CoPS (P2<sub>1</sub>/c) was studied in DFT-r2SCAN, where its average volume per atom equals 13.4 Å3/atom.

Within DFT-PBE, ScAg<sub>2</sub>Al (Fm-3m) is found to have an average volume per atom of 18.0 Å3/atom. In the lab, it shows a volume of 17.68 Å³/atom (diffraction).

BaRh<sub>3</sub>P<sub>3</sub> (Fmmm) was studied in DFT-PBEsol, where its D<sub>calc</sub> equals 6.24 g/cm^3 and its N(E<sub>F</sub>) equals 0.46 per eV per atom.

RbLiTe (P63/mmc) was studied in DFT-PBE, where its E<sub>form</sub> equals -1.03 eV atom⁻¹.

KLi<sub>3</sub>PbO<sub>4</sub> (P-1) was studied in DFT-PBE, where its average volume per atom equals 12.8 Å3/atom. Experiment gives KLi3PbO4 (P-1) a volume of 12.34 Å³/atom (diffraction).

Within DFT-PBE, Sm<sub>3</sub>Cu<sub>3</sub>Sb<sub>4</sub> (I-43d) (remark: 4f moments left out) is found to have a net magnetic moment μ of 0.00 μB/atom.

Within DFT-r2SCAN, the (10-10) surface of HfMoSi (P-62m) is found to have a surface energy of 2.49 J/m^2.

Within DFT-r2SCAN, Ba<sub>2</sub>SrY<sub>4</sub>O<sub>9</sub> (R3) is found to have an average volume per atom of 16.7 Å3/atom.